Simulation summary

PBE+U gives Ca$_{3}$ScMnO$_{6}$ (space group C2/c) a volume of 12.5 Å³ per atom.

HSE06@PBE predicts that InS (space group P6$_{3}$/mmc) (constrained to the InSe lattice) has a theoretical band gap of 1.10 eV. Experimentally, unstrained InS (Pnnm) has a band gap of 1.9 eV (single crystal, 300 K, optical measurements).

BLYP gives RuNbN2 (space group P3m1) a density of states within about 0.2 eV of the Fermi level of 0.409 states/eV per atom and a mean Fermi velocity of 5.186 10⁵ m/s.

DFT (LDA) gives NaH$_{2}$AlCO$_{5}$ (space group Imma) a theoretical band gap of 5.12 eV.

DFT-PBE gives Ge5Si9 (space group R3m) a volume of 21.5 Å³ per atom.

DFT (LDA) gives Ag$_{3}$SBr (space group R32) a lowest optical phonon at the zone centre (negative if imaginary) of -58.24 cm⁻¹.

r2SCAN+rVV10 gives ordered MoS0.25Se0.25Te1.5 (space group P3m1, trigonal) (+0.8% equibiaxial strain in (0001)) a lattice constant a of 3.494 Å, a lattice constant c of 27.55 Å, a density of 7.186 g/cm³, a mean distance to the nearest neighbour of 2.650 Å, a shortest distance from S to its first shell of neighbours of 2.470 Å and a longest distance from S to its first shell of neighbours of 2.470 Å.

DFT (LDA) gives Ta$_{3}$Nb$_{4}$N$_{7}$ (space group C2/m) (1.5 GPa) a volume of 10.3 Å³ per atom.

PBE0 predicts that Ba$_{3}$MgP$_{2}$O (space group P4/mmm) has a theoretical smallest direct gap of 1.966 eV.

PBEsol+U gives NaCrSe2 (space group R-3m) (+1.5% uniaxial strain along [1-100]) a magnetic moment of 0.75 μB per atom. As measured, unstrained NaCrSe2 (R-3m) has a saturation moment per atom of 0.75 μB (single crystal, in a saturating field, 2 K, SQUID magnetometry).

HSE03 gives ScPb$_{2}$TaO$_{6}$ (space group Amm2) (-1% (001) biaxial strain) a theoretical band gap of 3.68 eV.

DFT-PBE predicts that chalcopyrite CuInSe$_{2}$ ([001] axis strained uniaxially by -2%) has a lattice constant a of 5.915 Å, a lattice constant c of 11.57 Å, a density of 5.516 g/cm³, a mean distance to the nearest neighbour of 2.494 Å, a shortest distance from Se to its first shell of neighbours of 2.440 Å and a longest distance from Se to its first shell of neighbours of 2.654 Å. Measurements on unstrained CuInSe2 (I-42d) find a density of 5.65 g/cm³ (298 K). Measurements on unstrained CuInSe2 (chalcopyrite, I-42d) find a = 5.785, c = 11.56 Å (298 K).

DFT (r2SCAN) gives ordered Sn$_{0.5}$Ge$_{0.25}$Si$_{0.25}$ (space group R3m) (1.5 GPa) a volume of 27.3 Å³ per atom.

DFT-PBE predicts that TiO$_{2}$ (space group P3$_{2}$21) has an energy relative to the P3121 structure of 0.02 meV/atom.

DFT-PBE gives KBiHf$_{2}$S$_{6}$ (space group P4/mmm) (remark: doubtful: the gap is so narrow that the bands may be inverted) a hole mass (harmonic mean over directions) of 0.634 m_e.

DFT-PBE predicts that Ba$_{3}$CdF$_{8}$ (space group Pm$\bar{3}$m) (remark: without LO-TO splitting) has a highest zone-center phonon of 326 cm⁻¹.